crystal	space group	system	experimental value	functional	remark	result
Sr3Ru2SnO9	No. 65	-0.75% (001) biaxial strain	-	GGA-PBE	-	mean atomic volume 12.8 Å3/atom
ScMn2AlAs	I4mm	on the lattice of GdMn2AlAs	-	GGA-PBEsol	-	mean density of states in a window of roughly ±0.2 eV centred on E_F 0.693 states/eV per atom; spin polarization P close to the Fermi level -24.14 %; largest local magnetic moment (spin contribution) 2.211 Bohr magnetons
Ti3Mo2Cu5	No. 156	under 15 GPa pressure	-	r²SCAN	-	mean density of states in a window of roughly ±0.2 eV centred on E_F 0.841 states/eV per atom
Pt2NiCu	No. 187	-	-	GGA-PBE	-	magnetization M 0.27 μ_B/atom
Ag2Se (silver selenide)	No. 139	-	-	DFT-LDA	-	energy per atom referenced to the Cmcm structure 14.68 meV atom⁻¹
theta-alumina	-	-	-	GGA-PBEsol	-	directional harmonic mean hole mass ⟨1/m_h*⟩⁻¹ 4.149 m_0
Co2PCl	No. 160	under 4 GPa pressure	-	rev-vdW-DF2	-	mean atomic volume 15.3 Å3/atom
PtIrGeSi	No. 31	-	-	PET-OMat-S (machine-learned potential)	-	mean atomic volume 15.6 Å3/atom
MoSeTe	No. 156	+0.75% (0001) biaxial strain	-	HSE06@PBE	doubtful: the step to a band edge, which was taken from another method's bands, may not hold here	theoretical direct gap E_g,dir 0.735 eV
HgZnSe2	No. 186	-	-	Stillinger-Weber (force field)	-	G_H 22.44 GPa; modulus of elasticity (Hill average) 59.75 GPa; elastic tensor component C11 100.2 GPa; elastic tensor component C12 47.42 GPa; elastic tensor component C13 38.57 GPa; elastic tensor component C33 84.48 GPa
MnS	Cmc21	+1.5% uniaxial strain along [100], other dimensions held	unstrained MnS (α, Fm-3m): ordered moment = 5 μB (for Mn, low temperature, neutron diffraction)	DFT-LDA	-	directional harmonic mean hole mass ⟨1/m_h*⟩⁻¹ 1.191 m_0; largest local magnetic moment (spin contribution) 3.748 Bohr magnetons
SnSi4C5	No. 160	-	-	SevenNet-l3i5 (machine-learned potential)	-	heat of formation 0.04 eV atom⁻¹
SnSi3	No. 164	-1% (10-10) biaxial strain	-	PET-OMat-S (machine-learned potential)	without LO-TO splitting	ω_max(Γ) 468 cm⁻¹
BaPbHf2O6	No. 123	-	-	HSE06@PBE	-	theoretical band gap 4.87 eV
hexagonal boron nitride	-	ε_biax = +1.5% in the (0001) plane, all other strains zero	unstrained BN (P63/mmc): optical gap = 5.96 eV (luminescence excitation)	GW (G0W0@PBE)	-	theoretical band gap 4.89 eV
tetragonal barium peroxide	-	-	-	HSE	-	theoretical band gap 3.76 eV
ThV2H2	No. 191	-	-	GGA-PBEsol	-	elastic tensor component C33 155.2 GPa; elastic tensor component C44 46.34 GPa; Poisson's ratio ν_H in the Hill approximation 0.376; isotropic aggregate V_P 4.340 km/s; aggregate shear-wave velocity V_S 1.932 km/s; Debye temperature Θ_D from the average sound velocity 281.2 K
InScPI	No. 187	constrained to the InScAsI lattice	-	GGA-PBE	doubtful	mean density of states in a window of roughly ±0.2 eV centred on E_F 0.305 states/eV per atom
Y2OSeTe	No. 160	-	-	GGA-PBE	-	directional harmonic mean hole mass ⟨1/m_h*⟩⁻¹ 0.291 m_0
KNaTiO3	C2/c	+3% uniaxial strain along [010], other dimensions held	-	GGA-PBEsol	-	avg. NN distance r_NN 2.079 Å; shortest Na–neighbor distance in the first coordination shell 2.326 Å; longest Na–neighbour distance in the first coordination sphere 2.386 Å
Ti4AlGeC2	No. 187	-1.2% (0001) biaxial strain	-	GGA-PBE	-	mean density of states in a window of roughly ±0.2 eV centred on E_F 0.407 states/eV per atom; strain energy per atom 4.360 meV atom⁻¹; avg. in-plane stress (+ = tension) -4.133 GPa
Hf3Ta3Al2C4	No. 156	-	-	GGA-PBEsol	-	heat of formation -0.74 eV atom⁻¹
alpha-quartz germanium dioxide	No. 154	-	density = 4.228 g/cm³ (α-quartz type, 298 K), a = 4.97, c = 5.65 Å (low-quartz structure, hexagonal)	GGA-PBE	-	ρ 4.047 g/cm3; avg. NN distance r_NN 1.765 Å; unit-cell edge length a 5.080 Å; lattice parameter c 5.762 Å; min. NN distance for Ge 1.765 Å
TiNiSi4	No. 166	[11-20] axis strained uniaxially by +0.5%	-	MACE-MPA-0 (machine-learned potential)	-	strain energy per atom 0.141 meV atom⁻¹; tension-positive uniaxial stress 0.624 GPa